| Formula | Symmetry | Case | Method | Cell volume per atom [Å3/atom] | measured |
|---|---|---|---|---|---|
| PdPbBi | I4mm | +0.5% biaxial strain in the (001) plane | PBE+D3(BJ) | 24.1 | - |
| PbS2O5 | P21/c | - | DFT (PBEsol) | 14.7 | - |
| Si3C | P-4m2 | - | DFT (PBE) | 14.9 | - |
| YPd3Ge | P4mm | +1% biaxial strain in the (001) plane | r2SCAN meta-GGA | 18.4 | - |
| fluorite-type CoSi2 | Fm-3m | -1.5% biaxial strain in the (111) plane | DFT (PBE) | 12.7 | unstrained CoSi2 (Fm-3m): volume = 12.87 Å³/atom (diffraction) |
| SrFeGe2O6 | C2/c | - | PBE+U | 13.3 | - |
| BiAs | R3m | - | DFT (PBEsol) | 27.2 | - |
| K2TaNbO6 | P4/mmm | -1.2% uniaxial strain along [001] | PET-OMat-S (machine-learned potential) | 13.1 | - |